Sb2ScAlO6 in R3m, no. 160
functional: GGA-PBEsol
relative permittivity εr (electronic contribution, averaged over directions): 5.109
long-wavelength refractive index n∞ averaged over polarisation directions: 2.260
signed birefringence (nε − nω): -0.113

NbBe2 in P6/mmm, no. 191
functional: PET-MAD-S 1.6 (machine-learned potential)
modulus of rigidity (Hill average): 105.4 GPa
Young's modulus (Voigt–Reuss–Hill average): 255.2 GPa
stiffness matrix element C11: 293.4 GPa
stiffness matrix element C12: 36.40 GPa
stiffness matrix element C13: 117.9 GPa
stiffness matrix element C33: 192.9 GPa

GeC in R-3m, no. 166, -1.5% biaxial strain in the (0001) plane
functional: HSE12s
calculated VBM–CBM gap: 0.91 eV

BaTa2O6 in P-31m
functional: SevenNet-l3i5 (machine-learned potential)
remark: without LO-TO splitting
maximum zone-center phonon frequency (no LO-TO splitting): 732 cm⁻¹

RbNa4CuO2Se in P4/mmm, on the lattice of KNa4CuO2Se
functional: GGA-PBEsol
remark: without LO-TO splitting
maximum zone-center phonon frequency (no LO-TO splitting): 692 cm⁻¹

Pb3SnO6 in R3, no. 146
functional: r²SCAN
static dielectric constant: 11.0

RhTi2 in I4/mmm, no. 139, -3.6% biaxial strain in the (001) plane
functional: LAK
average Fermi velocity: 4.523 10⁵ m/s
strain-induced change in total energy: 38.02 meV/atom
half-trace of the in-plane stress tensor (compression negative): -10.36 GPa

Mo4W5 in I4/mmm, no. 139, at 5 GPa
functional: r²SCAN
V/N: 15.5 Å³/atom

ZrAgAl2 in P4/mmm
functional: RPA@r2SCAN
enthalpy of formation: -0.38 eV atom⁻¹

AlSb
functional: PET-OMAD-S (machine-learned potential)
V/N: 29.1 Å³/atom
lab value: volume = 28.86 Å³/atom (diffraction)

Pb2ZrS5Se in P3m1, no. 156
functional: PET-OMat-S+D3(BJ) (machine-learned potential)
modulus of rigidity (Hill average): 12.55 GPa
Young's modulus (Voigt–Reuss–Hill average): 33.39 GPa
stiffness matrix element C11: 96.53 GPa
stiffness matrix element C12: 33.27 GPa
stiffness matrix element C13: 18.45 GPa
stiffness matrix element C33: 26.88 GPa

Zn3CdS2Te2 in Pm, no. 6
functional: r²SCAN
enthalpy of formation: -0.70 eV atom⁻¹

Mg3Hg3S5Te in P3m1, no. 156, on the lattice of Cd3Mg3S5Te
functional: MACE-MPA-0 (machine-learned potential)
remark: without LO-TO splitting
maximum zone-center phonon frequency (no LO-TO splitting): 359 cm⁻¹

GaIn3Te4 in R3m, no. 160
functional: LDA
remark: doubtful: it includes the strain energy of another functional's geometry
enthalpy of formation: -0.30 eV atom⁻¹

NiAs-type BaO in P63/mmc, +2% biaxial strain in the (10-10) plane, other dimensions held
functional: GGA-PBEsol
lowest optical phonon frequency at Γ (imaginary shown as negative): 73.72 cm⁻¹

Ag5ZnHf6 in Cmm2, no. 35
functional: HSE
enthalpy of formation: -0.11 eV atom⁻¹